In the lab, NiGa2O4 (alloy, Fd-3m) shows a thermal conductivity of 9 W/(m K) (film, 50 nm, 295 K, time-domain thermoreflectance).
Task: estimate the r²SCAN+U+rVV10 result for NiGa2O4 [Imma] (temperature: 300) (remark: without scattering by spins).
Answer: lattice thermal conductivity along the most conductive direction at room temperature (BTE, r2SCAN+U) 38.97 W/mK, r2SCAN+U BTE mean phonon thermal conductivity at room temperature neglecting phonon-isotope scattering 39.15 W/mK, r2SCAN+U phonon thermal conductivity in the a direction at room temperature from Boltzmann transport theory 38.46 W/mK, b-axis lattice thermal conductivity κl at room temperature from Boltzmann transport theory at the r²SCAN+U level 37.99 W/mK and κL along c at room temperature (r2SCAN+U, phonon BTE) 38.97 W/mK